Ruddlesden–Popper Sr3Ti2O7 (I4/mmm), on the r2SCAN structure; CAM-B3LYP; calculated min. direct gap 6.74 eV
NbS$_2$Cl$_2$ (C2/m), using the r2SCAN-rVV10 relaxed structure; HSE06 with spin-orbit coupling; calculated min. direct gap 2.40 eV
Cs$_2$ZnGe$_3$Te$_8$ (P2$_1$2$_1$2$_1$), using the r2SCAN-rVV10 relaxed structure; HLE17; calculated min. direct gap 0.81 eV [observed: band gap = 1.07 eV (orthorhombic)]
delafossite CuAlO$_2$ (R-3m); DFT (PBE); calculated min. direct gap 2.61 eV
rock-salt BaSe, using the r2SCAN-rVV10 relaxed structure; B3LYP; calculated min. direct gap 3.51 eV [observed: smallest direct gap = 3.66 eV (NaCl type, single crystal, 2 K, direct gap at X point)]
EuCdGeSe$_4$ (Ama2), using the r2SCAN-rVV10 relaxed structure; r2SCAN0; calculated min. direct gap 2.54 eV [observed: band gap = 2.25 eV (orthorhombic)]
tetragonal SrMoO$_4$; vdW-DF-cx; calculated min. direct gap 3.69 eV
rock-salt NiO, using the r2SCAN+U-optimized structure; CAM-B3LYP; calculated min. direct gap 8.14 eV [observed: NiO (R-3m): band gap = 3.5 eV (4 K, optical reflectivity)]
zinc-blende MgS; HSE06 hybrid DFT; calculated min. direct gap 4.53 eV
Ba$_2$YGaTe$_5$ (Cmc2$_1$); rVV10; calculated min. direct gap 0.23 eV [observed: band gap = 1.08 eV (powder, diffuse reflectance)]
Tl$_6$SeI$_4$ (P4/mnc); r2SCANh; calculated min. direct gap 2.34 eV [observed: band gap = 1.86 eV (tetragonal, direct)]
PbCl2-type BaBr$_2$, using the r2SCAN-rVV10 relaxed structure; B3LYP; calculated min. direct gap 5.77 eV
Mn4Nb2O9 (P-3c1); r2SCANh; calculated min. direct gap 3.10 eV
M-type hexaferrite PbFe$_{12}$O$_{19}$; HSE06+D3 (remark: D3 may have made this false); calculated min. direct gap 3.07 eV
rhombohedral CsGeBr3 (R3m); optB86b-vdW; calculated min. direct gap 0.83 eV
antifluorite Na$_2$O; r2SCAN+rVV10; calculated min. direct gap 2.62 eV
Tl$_2$Cu$_2$SnS$_4$ (Ibam), structure from r2SCAN relaxation; LC-ωPBE; calculated min. direct gap 5.93 eV
stannite-type Cu$_2$ZnGeSe$_4$; r2SCAN+D3; calculated min. direct gap 0.15 eV [observed: Cu2ZnGeSe4 (I-4): band gap = 1.38 eV (powder, diffuse reflectance)]
rhombohedral CsGeCl$_3$ (R3m), using the r2SCAN-rVV10 relaxed structure; G0W0@r2SCAN; calculated min. direct gap 3.38 eV
B12 H10 O24 Zn1 (P2₁/c, #14), geometry optimized at the r²SCAN+rVV10 level; HSE06 with spin-orbit coupling; calculated min. direct gap 7.93 eV
2H-SnS$_2$ (P-3m1), using the r2SCAN-rVV10 relaxed structure; CAM-B3LYP; calculated min. direct gap 5.35 eV [observed: smallest direct gap = 2.88 eV (CdI2 type, single crystal, forbidden direct transitions, optical absorption)]
marcasite-type RuSb$_2$ (Pnnm), structure from r2SCAN relaxation; LAK; calculated min. direct gap 0.69 eV [observed: smallest direct gap = 0.79 eV (orthorhombic marcasite-type, single crystal, along c, infrared reflectivity)]
Cs2ZnGe3Se8 (P212121), on the r2SCAN+rVV10 structure; B3LYP (remark: it relaxed far from the starting structure); calculated min. direct gap 2.64 eV [observed: band gap = 2.31 eV (orthorhombic)]
M'-YTaO4 (P2/c); PBE0; calculated min. direct gap 6.93 eV [observed: YTaO4 (C2/c): band gap = 5.0 eV (transmittance)]
ZnSc$_2$S$_4$ thiospinel, structure from r2SCAN relaxation; TASK; calculated min. direct gap 1.49 eV [observed: band gap = 2.07 eV (powder, diffuse reflectance)]
layered LiCoO₂; PBE+D3; calculated min. direct gap 1.12 eV
Na$_2$CdGe$_2$Se$_6$ (Cc), using the r2SCAN-rVV10 relaxed structure; G0W0@HSE06; calculated min. direct gap 3.19 eV
CdP$_4$ (P2$_1$/c); MS2; calculated min. direct gap 0.80 eV [observed: optical gap = 1.0 eV (monoclinic, polycrystal, 300 K, optical absorption edge)]
BaSnS$_2$ (P2$_1$/c), using the r2SCAN-rVV10 relaxed structure; DD-r2SCANH with spin-orbit coupling; calculated min. direct gap 2.91 eV [observed: band gap = 2.4 eV (monoclinic)]
orthorhombic LaFeO$_3$; B3LYP; calculated min. direct gap 3.57 eV
orthorhombic GeSe, using the r2SCAN-rVV10 relaxed structure; r2SCANh; calculated min. direct gap 1.48 eV [observed: smallest direct gap = 1.21 eV (orthorhombic layered, 300 K, photoreflectance)]
α-ZnMoO$_4$; DFT (PBE); calculated min. direct gap 3.60 eV [observed: optical gap = 3.96 eV (roughly, as the cut-off of a 2 mm thickness, at an unstated temperature, by optical transmission, on a single crystal)]